Calculated properties

tetragonal AsTiZr [I4/mmm] / r2SCAN meta-GGA / net magnetization: 0.00 Bohr magnetons per atom
BeB2O4 [P21/m] / GGA-PBE / calculated band gap E_g: 7.32 eV
tetragonal HgPbSe4Tl2 [I-42m] / r²SCAN+rVV10 / average volume per atom: 28.1 Å³ per atom
HoAu2 [I4/mmm] / r2SCAN meta-GGA (remark: 4f moments left out) / net magnetization: 0.00 Bohr magnetons per atom
orthorhombic KSe6Th2 [Immm], nonmagnetic calculation / r2SCAN meta-GGA / formation energy from the elements: -1.70 eV atom⁻¹
rhombohedral CoH7Mn2 [R-3m] / r2SCAN meta-GGA / maximum local moment m_max: 3.42 μB / saturation magnetization: 0.00 T / energy advantage of parallel spin alignment over the best alternative arrangement: -155 meV per magnetic atom
La3SnC [Pm-3m] / BEEF-vdW / formation energy from the elements: -0.49 eV atom⁻¹
Cs2HfI6 [Fm-3m] / vdW-DF-cx / formation energy from the elements: -1.29 eV atom⁻¹
trigonal AlGaN2 [P3m1] / HSE06 hybrid DFT / calculated band gap E_g: 4.25 eV
rhombohedral Rb2Sb3Tl [R3m] / r²SCAN+rVV10 / D_calc: 5.58 g/cm³ / formation energy ΔE_cp relative to the most competing phases: 14 meV/atom / cohesive energy per atom: 2.45 eV atom⁻¹
hexagonal LaPd5 [P6/mmm] / r2SCAN meta-GGA / formation energy from the elements: -0.59 eV atom⁻¹
CrMoBr2Cl4 [Fdd2], transition: Curie / r²SCAN+U+rVV10 fit to orders, Monte Carlo / Curie temperature from energy mapping: 40 K
hexagonal GdTlZn [P63/mmc] / r2SCAN meta-GGA / D_calc: 10.18 g/cm³ / formation energy ΔE_cp relative to the most competing phases: 5 meV/atom / cohesive energy per atom: 2.91 eV atom⁻¹ / density of states at the Fermi energy: 0.43 per eV per atom
cubic Ag3MgPS [F-43m] / r²SCAN+rVV10 / average volume per atom: 17.9 Å³ per atom
hexagonal Br6Cs2Ni [P63mc], nonmagnetic calculation / r²SCAN+rVV10 / D_calc: 4.71 g/cm³ / cohesive energy per atom: 2.85 eV atom⁻¹
orthorhombic CsHfMnSbTe2 [Cmcm] / HSE06 hybrid DFT / calculated minimum direct band gap: 0.31 eV
tetragonal GeHfNb3 [I4/mmm] / r2SCAN meta-GGA / average volume per atom: 18.3 Å³ per atom
Sm2MoSiO8 [I-4] / r2SCAN meta-GGA / formation energy from the elements: -3.15 eV atom⁻¹
hexagonal IrPt2Sc3Sn3 [P-62m] / r2SCAN meta-GGA / net magnetization: 0.00 Bohr magnetons per atom
CoVO3F [Pc] / r²SCAN+U / D_calc: 4.72 g/cm³ / formation energy ΔE_cp relative to the most competing phases: 35 meV/atom
monoclinic CoFeH2O4 [P21/c] / r²SCAN+U / average sound velocity v_m: 5.33 km s⁻¹ / highest acoustic velocity v_max over all propagation directions: 8.69 km s⁻¹ / minimum sound velocity over all directions: 4.49 km s⁻¹ / longitudinal acoustic impedance of the polycrystalline aggregate: 41.0 MRayl / minimum lattice thermal conductivity at 300 K (Cahill model): 1.76 W/mK
rhombohedral KLu2NaTe4 [R-3m] / r²SCAN+rVV10 / D_calc: 6.01 g/cm³ / formation energy ΔE_cp relative to the most competing phases: 1 meV/atom / cohesive energy per atom: 4.19 eV atom⁻¹
triclinic Al11Mn4, nonmagnetic calculation / r2SCAN meta-GGA / average volume per atom: 13.7 Å³ per atom [experiment: Al11Mn4 (P-1): volume 14.45 Å³/atom (diffraction)]
monoclinic AsBiIr2S2 [P21] / HSE06 hybrid DFT / calculated minimum direct band gap: 1.98 eV
Tl4InTe3 [I4/mcm] / r²SCAN+rVV10 / average volume per atom: 31.2 Å³ per atom
monoclinic Hf3Ni4Tm [Pm] / r2SCAN meta-GGA / D_calc: 11.82 g/cm³ / formation energy ΔE_cp relative to the most competing phases: 22 meV/atom / density of states at the Fermi energy: 0.59 per eV per atom
rhombohedral Cl3GeRb [R3c] / r2SCAN meta-GGA / average volume per atom: 31.2 Å³ per atom [experiment: Cl3GeRb (P21/m): volume 30.86 Å³/atom (diffraction)]
Tl2ZrF6 [Fm-3m] / r²SCAN+rVV10 / bulk elastic modulus: 24 GPa
monoclinic Li3O4Sb [P2/c] / HSE06 hybrid DFT / net magnetization: 0.00 Bohr magnetons per atom
tetragonal CuSTl [P4/nmm] / r2SCAN meta-GGA / net magnetization: 0.00 Bohr magnetons per atom
Ni2CoO6 [P-31m] / r²SCAN+rVV10 / average volume per atom: 9.6 Å³ per atom
tetragonal Cu2MnTe2 [P-4m2] / r²SCAN+rVV10 / calculated minimum direct band gap: 1.12 eV